First-principles data

LiSbSe$_2$ (R$\bar{3}$m) by LDA => average electron effective mass 0.16 m0
GaAlSeS (P3m1), ε$_{biax}$ = -3% in the (0001) plane by DD-r2SCANH => theoretical energy gap 2.5 eV
Ba$_3$TaNbO$_8$ (R3m) by r2SCAN (remark: doubtful: the cell and its end members may not have kept one structure) => ΔE$_{mix}$ vs. R$\bar{3}$m Ba$_3$Nb$_2$O$_8$ and R$\bar{3}$m Ba$_3$Ta$_2$O$_8$ 0.014 meV/atom
ScInF₆ (Fm-3m, cubic) by PBEsol => heat of formation -3.2 eV atom⁻¹
Co4N (Pm-3m), +2.4% biaxial strain in the (001) plane, other dimensions held by PBEsol => density of states N(E) averaged over approximately E$_F$ ± 0.2 eV 1.352 states/eV per atom, spin polarization near E$_F$ -80.65 %, largest single-site spin moment (m$_{max}$) 1.951 μB, strain energy E$_s$ 19.93 meV/atom, half-trace of the in-plane stress tensor (compression negative) 12.57 GPa [expt.: Co4N (Pm-3m): ordered moment 1.48 μB (film, for Co, 300 K, XMCD)]
MoIr$_3$Al$_2$ (P4/mmm) by r2SCAN+SOC => volume per atom 14 A^3/atom
Pd$_7$Li (Fm$\bar{3}$m), same cell size and shape as Pd$_7$Ni by MACE-MPA-0 (machine-learned potential) => lowest q = 0 optical phonon frequency ν$_{opt}$ (minus sign if imaginary) 76.70 cm^-1
ScPd2Ga (P4/mmm) by PBEsol => elastic constant C$_{13}$ 126.4 GPa, elastic constant C$_{33}$ 184.1 GPa, elastic constant C$_{44}$ 45.27 GPa, Drude plasma energy ħω_p averaged over directions 5.162 eV, ω$_p$ (basal plane) 5.537 eV, Drude ħω_p (c-axis component) 4.316 eV
Ba$_3$Hf$_2$O$_7$ (I4/mmm), ε$_{biax}$ = +1.5% in the (100) plane by PBEsol => lowest q = 0 optical phonon frequency ν$_{opt}$ (minus sign if imaginary) 58.55 cm^-1, one-third of the trace of the high-frequency dielectric tensor 4.544, polarization-averaged long-wavelength refractive index 2.132
MgMoN$_2$ (P6$_3$/mmc), under 3 GPa by GLLB-SC => theoretical energy gap 1.2 eV
Mn$_3$CrRu$_4$ (Im$\bar{3}$m) by WC => net magnetization 1.3 μB per atom
Ta$_3$Mo$_5$ (P4mm) by HSE06 (remark: doubtful: it includes the strain energy of another functional's geometry) => heat of formation -0.2 eV atom⁻¹
In$_3$AlN$_3$P (P3m1) by SOGGA => volume per atom 16 A^3/atom
ZrAuSn$_2$ (P4/mmm) by TM => density of states N(E) averaged over approximately E$_F$ ± 0.2 eV 0.488 states/eV per atom, mean Fermi speed 5.541 10⁵ m/s
Sc$_3$Te$_2$Se (P$\bar{3}$m1) by PBEsol => volume per atom 23 A^3/atom
MgHg$_3$O$_4$ (P$\bar{4}$m2) by r2SCAN => volume per atom 16 A^3/atom